crystal & symmetry & system & theory & volume [Å³ per atom] & experimental value \\
\hline
Cd$_2$Mg$_3$S$_2$Se$_4$Zn & P1 & - & r2SCAN meta-GGA & 25.3 & - \\
GeSi$_3$ & Cmme & - & DFT (PBEsol) & 21.8 & - \\
calcium rhodium nickel silicide (CaRhNiSi$_2$) & I-4m2 & +2.4% uniaxial strain along [110] & HSEsol & 15.5 & - \\
Cs6Te2SeS & P3 & - & PET-MAD-S 1.6 (machine-learned potential) & 47.2 & - \\
Ba$_4$C$_2$CuNaO$_{10}$ & I-42m & - & r2SCAN+D3(BJ)+SOC & 14.4 & - \\
strontium iron cobalt silicide (SrFeCoSi$_2$) & I-4m2 & +2.25% biaxial strain in the (001) plane & HSE06 hybrid DFT & 17.2 & - \\
Cd$_4$Hg$_2$STe$_5$ & P3m1 & +1% biaxial strain in the (0001) plane & PET-OMAD-S (machine-learned potential) & 33.2 & - \\
CrB-type tantalum monoboride & - & -0.8% biaxial strain in the (001) plane & DFT-LDA & 10.8 & unstrained TaB (Cmcm): volume 11.21 Å³/atom (diffraction) \\
Cs2CdSe2 & Ibam & - & SCAN+rVV10 & 37.9 & - \\
BaOsO3 & Pm-3m & at 16 GPa & r2SCAN+SOC & 12.1 & - \\
CdSiAs2 & P-4m2 & - & DFT-LDA & 23.2 & - \\
zirconium titanium vanadium oxide (ZrTiV$_2$O$_8$) & P1 & - & HISS & 10.4 & - \\